Calculated properties

At the DFT-r2SCAN level, MnK2As in P4/nmm shows a formation energy of -0.47 eV/atom. At the DFT-PBE level, Fe2Hf5O13 in Cm shows a net magnetization of 0.00 Bohr magnetons per atom. At the DFT-r2SCAN level, GaTh3N in Pm-3m shows a bulk modulus B of 100 GPa. At the DFT-HSE06 level, PtI3Cl in P-1 shows a calculated lowest direct bandgap of 1.47 eV. At the DFT-r2SCAN level, CrB-type vanadium monoboride shows a shear modulus μ of 247.2 GPa and an elastic modulus (E) of 577 GPa. According to HSEsol, ZnCaSe2 in I-42d has a formation energy of -1.37 eV/atom. According to r2SCAN+U, dibarium ferrite (Ba2Fe2O5) in Pmma has a V/N of 14.8 Å^3/atom. At the AFQMC on cohesion (with the RPA's size correction) level, calcium nitride chloride (Ca2NCl) in R-3m shows an AFQMC cohesive energy of 4.22 eV/atom and a correlation fraction of the cohesive energy (E_coh^corr/E_coh) of 37 %. According to r2SCANh, beta-tin germanium in I4_1/amd has a V/N of 18.5 Å^3/atom. When Ge (Fd-3m) is measured, the volume is 22.63 Å³/atom (diffraction). According to r2SCAN+U, Ni2NaO4 in Imma has a crystal density of 4.68 g cm⁻³. At the DFT-HSE06 level, CsCl-type magnesium telluride shows a crystal density of 5.00 g cm⁻³ and a decomposition energy ΔE_d (compound minus competing phases) of 638 meV atom⁻¹. When MgTe (wurtzite, P63mc) is measured, the density is 3.85 g/cm³. At the DD-RSH-CAM with spin-orbit coupling level, Ba2PI in R-3m shows a calculated energy band gap of 2.34 eV. According to r2SCAN+rVV10, tetragonal TiSnO3 in P4mm has a crystal density of 5.52 g cm⁻³, a decomposition energy ΔE_d (compound minus competing phases) of 90 meV atom⁻¹ and an energy of cohesion of 5.91 eV/atom. According to DFT-r2SCAN, TlYTe2 in I4/mcm has a net magnetization of 0.00 Bohr magnetons per atom. At the DFT-r2SCAN level, Ni3Ta3BP2 in P-62m shows a crystal density of 11.94 g cm⁻³, a decomposition energy ΔE_d (compound minus competing phases) of 168 meV atom⁻¹, an energy of cohesion of 6.25 eV/atom and a N(E_F) of 0.78 per eV per atom. At the DFT-PBE level, lithium gallate (LiGaO2) in P4/mmm shows a formation energy of -1.78 eV/atom. According to DFT-r2SCAN, Ge2CN4 in Pc has a V/N of 14.3 Å^3/atom. According to r2SCAN+U, FeMnSr2O5 in Ima2 has a formation energy of -2.51 eV/atom. According to DFT-r2SCAN, AgZn2P2O8 in Pmna has a crystal density of 4.09 g cm⁻³ and an energy of cohesion of 4.52 eV/atom. According to a Pourbaix diagram (r2SCAN, with tabulated energies of ions and oxides), CuNi2LiB2 in P6_222 (pH: 7) has an energy above the Pourbaix hull at pH = 7 and E = 1.23 V of 3.70 eV/atom, a fraction of atoms, not counting oxygen and hydrogen, that pass into solution or the gas phase at pH 7 and a potential of 1.23 V of 83 % and a volume of O-bearing solid corrosion products normalized to the volume of material consumed (pH 7, 1.23 V) of 0.4. At the DFT-r2SCAN level, Al4Os3Ru2Ti in P4/mmm shows a V/N of 13.6 Å^3/atom. According to DFT-r2SCAN, Mn2NaHO2 in Imm2 has a V/N of 13.0 Å^3/atom. At the DFT-r2SCAN level, ScCsBr3 in P6_3/mmc shows a V/N of 33.3 Å^3/atom. At the DFT-r2SCAN level, KAgSe in P63/mmc shows a crystal density of 4.58 g cm⁻³, a decomposition energy ΔE_d (compound minus competing phases) of -18 meV atom⁻¹ and an energy of cohesion of 2.90 eV/atom. As measured, KAgSe (PbFCl type, P4/nmm) has a density of 4.84 g/cm³ (X-ray density, X-ray diffraction).